## tetragonal Ru<sub>2</sub>Si<sub>3</sub> [P-4c2]
r2SCAN results
atomic volume: 13.7 Å³ per atom
measured: volume = 13.47 Å³/atom (diffraction)

## Sc<sub>31</sub>CuSe<sub>32</sub>S<sub>16</sub> [C2/m]
r2SCANh results
atomic volume: 23.2 Å³ per atom

## FeMoGe [F-43m]
r2SCAN results
atomic volume: 14.5 Å³ per atom

## Pd<sub>13</sub>Si<sub>2</sub> [P-1]
r2SCAN results
atomic volume: 14.7 Å³ per atom

## TbSbTe [P4/nmm]
r2SCAN+rVV10 results
atomic volume: 28.0 Å³ per atom

## Ga<sub>3</sub>Fe<sub>5</sub> [Cmmm]
r2SCAN results
atomic volume: 12.7 Å³ per atom

## Gd2RuO6 [P212121]
r2SCAN results
atomic volume: 13.2 Å³ per atom

## Zn2SbN3 [Imm2]
r2SCAN+rVV10 results
atomic volume: 12.8 Å³ per atom

## pyrochlore Y2Hf2O7 [Fd-3m]
r2SCAN results
atomic volume: 13.0 Å³ per atom

## Li4GeTeSe3 [Pmn21]
r2SCAN+rVV10 results
atomic volume: 23.8 Å³ per atom

## AgAc<sub>6</sub>S<sub>4</sub> [I4/mmm]
r2SCAN+rVV10 results
atomic volume: 30.7 Å³ per atom

## Rh<sub>3</sub>LiO<sub>6</sub> [C2/m]
SCAN results
atomic volume: 11.3 Å³ per atom

## Cu<sub>8</sub>Pt<sub>16</sub>Lu<sub>7</sub>Si [P4/mmm]
r2SCAN results
atomic volume: 15.8 Å³ per atom

## Cu<sub>2</sub>B<sub>2</sub>O<sub>5</sub> [C2/m]
r2SCAN+U+rVV10 results
atomic volume: 9.8 Å³ per atom

## TlNa<sub>7</sub>Cl<sub>8</sub> [Fm-3m]
r2SCAN+rVV10 results
atomic volume: 23.2 Å³ per atom

## ScRe3Al8 [P6/mmm]
r2SCAN results
atomic volume: 15.2 Å³ per atom

## MoNaSe<sub>2</sub> [P-1]
HSE06+D3 results
atomic volume: 18.5 Å³ per atom

## Ta14Te11Se15 [R3]
r2SCAN results
atomic volume: 23.9 Å³ per atom

## CaGeO<sub>3</sub> [C2/c]
r2SCAN results
atomic volume: 13.4 Å³ per atom
measured: CaGeO3 (Pnma): volume = 10.32 Å³/atom (diffraction)

## PbSc7In7TiF48 [P1]
r2SCAN0 results
atomic volume: 15.8 Å³ per atom

## AlNaO<sub>2</sub> [Cc]
HSE06 results
atomic volume: 12.2 Å³ per atom

## Nb2Mo3O14 [Cm]
r2SCAN+rVV10 results
atomic volume: 13.2 Å³ per atom

## Ti<sub>4</sub>C<sub>3</sub>Sb [P6<sub>3</sub>/mmc]
r2SCAN results
atomic volume: 12.4 Å³ per atom

## GdMg11Si12O35N [Pm]
r2SCAN results
atomic volume: 8.3 Å³ per atom

## HfSe<sub>3</sub> [Pbcn]
rev-vdW-DF2 results
atomic volume: 24.2 Å³ per atom

## RbLiBa2Th4CO3F12 [C2/m]
r2SCAN+rVV10 results
atomic volume: 15.2 Å³ per atom

## Sr<sub>7</sub>GdAg<sub>8</sub>SiO<sub>32</sub>As<sub>7</sub> [Cm]
r2SCAN results
atomic volume: 14.6 Å³ per atom

## Ho2MgZrO6 [P21/c]
HSE06 results
atomic volume: 12.1 Å³ per atom

## Fe<sub>5</sub>Si<sub>3</sub> [P6<sub>3</sub>/mcm]
r2SCAN results
atomic volume: 11.4 Å³ per atom
measured: volume = 11.58 Å³/atom (diffraction)

## Ti4Pt13Au3 [P-3m1]
r2SCAN results
atomic volume: 15.4 Å³ per atom

## Hf<sub>3</sub>RbN<sub>4</sub> [R-3m]
r2SCAN results
atomic volume: 13.7 Å³ per atom

## Sr4LaBiTe4 [I4/m]
r2SCAN+rVV10 results
atomic volume: 37.0 Å³ per atom